* La$_{2}$FeAlO$_{6}$ (No. 12), (001) biaxial strain, ε = +2%: r2SCAN meta-GGA net magnetization 0.5 μB per atom
* BaLi$_{4}$Sb$_{2}$ (No. 166): r2SCAN meta-GGA computed E$_{gap}$ 0.9 eV
* Na$_{2}$AgBiS$_{4}$ (No. 85), 33% unlike-species pairs, P$\bar{4}$ ordering: DFT-LDA (remark: doubtful: it includes the strain energy of another functional's geometry) total energy with respect to the I$\bar{4}$-ordered phase -43.67 meV/atom
* AgS$_{2}$TaO$_{7}$ (No. 63), (100) biaxial strain, ε = +0.8%: rev-vdW-DF2 (remark: doubtful) electron effective mass m* 2.21 m0
* Mo$_{2}$Cr$_{2}$C$_{3}$ (No. 12): SevenNet-l3i5 (machine-learned potential) E$_{form}$ 0.0 eV/atom
* Sc2CoSn (P4/mmm): MACE-MPA-0 (machine-learned potential) c$_{44}$ 34.28 GPa, polycrystalline Poisson's ratio ν (Hill average) 0.306, longitudinal sound velocity v$_{l}$ (polycrystalline) 4.765 km/s, aggregate shear-wave velocity V$_{S}$ 2.517 km/s, θ$_{D}$ from the mean sound velocity 313.7 K
* PtPd2Zn6 (C2/m), -2.25% biaxial strain in the (001) plane, other dimensions held: r2SCAN meta-GGA average nearest-neighbour interatomic distance 2.546 Å, shortest Pd–neighbor distance in the first coordination shell 2.524 Å, longest Pd–X distance (X = first-shell neighbor) 2.824 Å
* Ta$_{2}$Ru$_{5}$Co (No. 123): DFT-LDA mean density of states in a window of roughly ±0.2 eV centred on E$_{F}$ 1.162 states/eV per atom
* Ir$_{3}$GaGe$_{2}$ (No. 191), with the lattice vectors of Co$_{3}$GaGe$_{2}$: GGA-PBEsol computed E$_{gap}$ 0.0 eV
* AlGaO3 (C2/c): r2SCAN meta-GGA electron effective mass m* 0.35 m0
* orthorhombic FeSi$_{2}$, (100) biaxial strain, ε = +3%: GGA-PBEsol cell volume per atom 13 Å3/atom [measured: unstrained FeSi2 (Cmce): volume 12.54 Å³/atom (diffraction)]
* BaNi$_{2}$Si (No. 59): TM mean density of states in a window of roughly ±0.2 eV centred on E$_{F}$ 0.485 states/eV per atom
* BeCu$_{2}$F$_{4}$ (No. 121): SCAN cell volume per atom 11 Å3/atom
* SrSnS$_{2}$ (No. 38): r2SCAN meta-GGA cell volume per atom 25 Å3/atom
* ZrSSe (No. 31): EV93 electron effective mass m* 1.10 m0
* TaMoW$_{2}$ (No. 225): SCAN (remark: doubtful: it includes the strain energy of another functional's geometry) E$_{form}$ -0.1 eV/atom
* ZrSn3S8 (Cm): rev-vdW-DF2 E$_{form}$ -0.8 eV/atom
* Sc$_{3}$RhNi$_{2}$Ge$_{3}$ (No. 38): GGA-PBEsol E$_{form}$ -0.9 eV/atom
* CAl$_{4}$Cl$_{6}$O (No. 160): N12 computed E$_{gap}$ 2.6 eV
* LuNiPb (No. 186): PET-OMat-S (machine-learned potential) compression modulus 79 GPa
* Mg$_{4}$SSe$_{2}$Te (No. 21), ε_[001] = +1.6%, uniaxial: r2SCAN meta-GGA a-axis lattice constant 5.939 Å, b-axis length 17.94 Å, lattice parameter c 12.15 Å, mass per unit volume 3.193 g/cm³, average nearest-neighbour interatomic distance 2.541 Å, shortest S–neighbor distance in the first coordination shell 2.474 Å
* delafossite CuScO2 (R-3m): GGA-PBEsol cell volume per atom 13 Å3/atom [measured: volume 12.75 Å³/atom (diffraction)]
* CsNa$_{2}$AsO$_{4}$ (No. 121): PET-MAD-S 1.6 (machine-learned potential) compression modulus 47 GPa
* Ni$_{6}$Pd$_{2}$Sn$_{3}$Sb (No. 25), ε_[001] = +0.5%, uniaxial: SevenNet-l3i5 (machine-learned potential) cell volume per atom 16 Å3/atom